First-principles data

When hexagonal TaMoSe4 (P-6m2, hexagonal) is calculated with PBE+D3(BJ), the C33 is 48.55 GPa, the C44 is 19.48 GPa and the VRH Poisson's ratio is 0.231. We ran DFT (PBE) on tetragonal RhPtPb4 (I422, tetragonal) and found that its C33 is 120.3 GPa, its C44 is 17.22 GPa, its VRH Poisson's ratio is 0.359, its longitudinal sound velocity vl (polycrystalline) is 2.869 km/s, its polycrystalline transverse sound velocity is 1.344 km/s and its ΘD (elastic) is 156.8 K. We ran r2SCAN+rVV10 on trigonal SnPtS2Se2 (P3m1, trigonal) and found that its C33 is 27.70 GPa, its C44 is 11.95 GPa and its VRH Poisson's ratio is 0.248. We ran PW91 on tetragonal ordered Sc0.5Al0.5N (P4/mmm, tetragonal) and found that its C33 is 375.9 GPa and its C44 is 199.7 GPa. We ran DFT (PBEsol) on rhombohedral MgPb (R-3m, rhombohedral) and found that its C33 is 59.82 GPa, its C44 is 17.24 GPa, its VRH Poisson's ratio is 0.336, its longitudinal sound velocity vl (polycrystalline) is 2.888 km/s, its polycrystalline transverse sound velocity is 1.435 km/s and its ΘD (elastic) is 161.7 K. We ran DFT (PBE) on tetragonal Sr2TiSnO6 (P4/mmm, tetragonal) (at the lattice parameters of Ba2TiSnO6) and found that its C33 is 228.9 GPa, its C44 is 83.74 GPa, its VRH Poisson's ratio is 0.220, its longitudinal sound velocity vl (polycrystalline) is 6.602 km/s, its polycrystalline transverse sound velocity is 3.954 km/s and its ΘD (elastic) is 543.0 K. We ran GFN1-xTB (tight binding) on trigonal ordered Ge0.25Si0.75C (P3m1, trigonal) (at the lattice parameters of PbSi3C4) and found that its C33 is 309.3 GPa and its C44 is 99.62 GPa. When wurtzite AlSb (P63mc) is calculated with revPBE+D3(BJ), the C33 is 122.5 GPa, the C44 is 23.99 GPa, the VRH Poisson's ratio is 0.277, the empirical Vickers hardness estimate is 4.593 GPa, the longitudinal sound velocity vl (polycrystalline) is 4.761 km/s and the polycrystalline transverse sound velocity is 2.645 km/s. In the lab, AlSb (F-43m) shows a Poisson's ratio of 0.268 (isotropic average of measured elastic constants), a Knoop hardness of 4 GPa, a longitudinal speed of sound of 4.91 km/s and a transverse speed of sound of 2.84 km/s. We ran DFT (PBE) on tetragonal Bi2O2Se (I4/mmm, tetragonal) and found that its C33 is 113.8 GPa and its C44 is 9.44 GPa. When rhombohedral InAlO3 (R3m, rhombohedral) is calculated with DFT (PBE), the C33 is 302.9 GPa, the C44 is 101.4 GPa, the VRH Poisson's ratio is 0.296, the longitudinal sound velocity vl (polycrystalline) is 7.280 km/s, the polycrystalline transverse sound velocity is 3.918 km/s and the ΘD (elastic) is 581.2 K. When tetragonal Ag2InGaS4 (I-4, tetragonal) is calculated with DFT (r2SCAN), the C33 is 74.21 GPa, the C44 is 22.24 GPa, the VRH Poisson's ratio is 0.375, the longitudinal sound velocity vl (polycrystalline) is 4.262 km/s, the polycrystalline transverse sound velocity is 1.905 km/s and the ΘD (elastic) is 224.9 K. We ran DFT (PBEsol) on NaMgSb (P4/nmm) (on the lattice of NaMgBi) and found that its C33 is 42.39 GPa, its C44 is 12.33 GPa, its VRH Poisson's ratio is 0.240, its longitudinal sound velocity vl (polycrystalline) is 3.580 km/s, its polycrystalline transverse sound velocity is 2.094 km/s and its ΘD (elastic) is 226.3 K.